First-principles data

[r2SCAN+D3(BJ)-ATM] Y₂In₂Se₃S₃ in Cm: effective mass of electrons = 0.22 mₑ
[DFT-r2SCAN] antiperovskite La₃InO in Pm-3m, uniaxial [110] strain of +2.25%, laterally clamped: lowest q = 0 optical phonon frequency ν_opt (minus sign if imaginary) = 77.43 cm^-1
[PET-MAD-S 1.6 (machine-learned potential)] BaCaBiBr in R-3m: incompressibility = 27 GPa
[HLE17] CdZn₃S₃Se in Pmm2: hole effective mass m_h* harmonically averaged over directions = 0.501 mₑ
[HSEsol] Sr2LuFeO6 in Fm-3m (remark: not the ground state; without LO-TO splitting): highest Γ-point phonon frequency = 815 cm^-1
[r2SCAN+SOC] Hf₃ZrSn₂ in P-4m2, -1.5% biaxial strain parallel to (001): V/N = 22 Å3/atom
[DFT-HSE06] Ba₄SiGeO₈ in Pmn2₁: calculated band gap = 6.1 eV
[DFT-PBEsol] MoTaS₂Se₂ in P-6m2: N(E) within ~0.2 eV of E_F = 0.504 states/eV per atom
[AM05] Ba3P2O8 in R-3m, +6.75% shear strain between [1-100] and [11-20]: strain energy per atom = 6.191 meV per atom, shear stress τ = 2.023 GPa
[N12] half-Heusler ZrRuTe (remark: doubtful): ε(0) = 26
[HSE06+D3(BJ)] AgBrCl in P2₁/m, -1% uniaxial strain parallel to [010]: N(E) within ~0.2 eV of E_F = 0.554 states/eV per atom, strain energy per atom = 0.242 meV per atom, σ_uniaxial (tensile > 0) = -0.420 GPa
[DFT-PBEsol] BiAlPAs in Cc: average distance from the Bi site to its 4 nearest neighbors = 2.813 Å
[DFT-HSE06] Ba₄In₅GaSi₂ in Imm2: V/N = 33 Å3/atom
[DFT-HSE06] Sc₂HfN₂ in Immm: N(E) within ~0.2 eV of E_F = 0.390 states/eV per atom
[DFT-PBEsol] GaP2 in Pa-3: electron-phonon coupling parameter = 0.463, electron mean free path (EMFP) at 300 K = 7.012 nm
[DFT-PBEsol] LiMgSb in P63mc: hole effective mass m_h* harmonically averaged over directions = 0.219 mₑ, Voigt–Reuss–Hill shear modulus = 16.87 GPa, Young's modulus (Voigt–Reuss–Hill average) = 43.34 GPa, elastic tensor component C11 = 70.04 GPa, elastic tensor component C12 = 35.26 GPa
[DFT-r2SCAN] Li₃RhO₄ in Cmmm, -1% biaxial strain parallel to (010): magnetic moment per atom = 0.0 μ_B/atom
[DFT-r2SCAN] B-divanadium pentoxide, +1.5% biaxial strain parallel to (010): V/N = 10 Å3/atom [measured: unstrained V2O5 (Pmmn): volume = 12.80 Å³/atom (292 K, diffraction)]
[DFT-PBEsol] BaZnGa in P6₃/mmc (remark: without LO-TO splitting): highest Γ-point phonon frequency = 183 cm^-1
[r2SCAN+D3(BJ)] PbCl4 in I-42m, at 6 GPa (remark: without LO-TO splitting): highest Γ-point phonon frequency = 366 cm^-1
[DFT-HSE06] anti-ThCr2Si2-type La₂BiO₂, +0.8% biaxial strain parallel to (001): V/N = 24 Å3/atom
[DFT-r2SCAN] MgOF in C2/m: V/N = 10 Å3/atom
[MACE-MPA-0 (machine-learned potential)] MgPd₂Ga in P6₃/mmc: Voigt–Reuss–Hill shear modulus = 31.32 GPa, Young's modulus (Voigt–Reuss–Hill average) = 84.07 GPa, elastic tensor component C11 = 151.8 GPa, elastic tensor component C12 = 74.87 GPa, elastic tensor component C13 = 67.78 GPa, elastic tensor component C33 = 98.88 GPa
[DFT-HSE06] In₂GaAlS₄ in I-4: density ρ = 3.755 g/cm^3, nearest-neighbor distance averaged over all atoms = 2.486 Å, lattice constant a = 6.907 Å, lattice parameter c = 8.427 Å, average distance from the S site to its 2 nearest neighbors = 2.276 Å
[DFT (LDA)] Cd₂Hg₂SeTe₃ in R3m: V/N = 32 Å3/atom
[PBEsol+DMFT] YNiB2 in Amm2, at 4 GPa: largest persistent d-electron local moment in the paramagnet = 0.067 Bohr magnetons, largest equal-time local magnetic moment of any d shell = 1.073 Bohr magnetons, m*/m_band = 1.092
[MACE-MPA-0 (machine-learned potential)] RbKSeS in P3m1: Voigt–Reuss–Hill shear modulus = 8.27 GPa, Young's modulus (Voigt–Reuss–Hill average) = 21.03 GPa, elastic tensor component C11 = 30.05 GPa, elastic tensor component C12 = 15.23 GPa, elastic tensor component C13 = 5.26 GPa, elastic tensor component C33 = 27.82 GPa
[LDA+SOC] LaCd₂ in P6/mmm: N(E) within ~0.4 eV of E_F = 0.791 states/eV per atom
[DFT-HSE06] Ta3Nb2 in R-3m: calculated band gap = 0.0 eV
[WC] SnGeAs₂ in I-42d: lowest q = 0 optical phonon frequency ν_opt (minus sign if imaginary) = 35.57 cm^-1
[DFT-PBEsol] Sr2PbO4 in I4/mmm, on the lattice of Sr2GeO4: lowest q = 0 optical phonon frequency ν_opt (minus sign if imaginary) = -109.5 cm^-1, average high-frequency dielectric constant = 4.348, direction-averaged n(0) = 2.085, n_e − n_o = 0.034
[N12] In4Al4NAs7 in R3m: V/N = 23 Å3/atom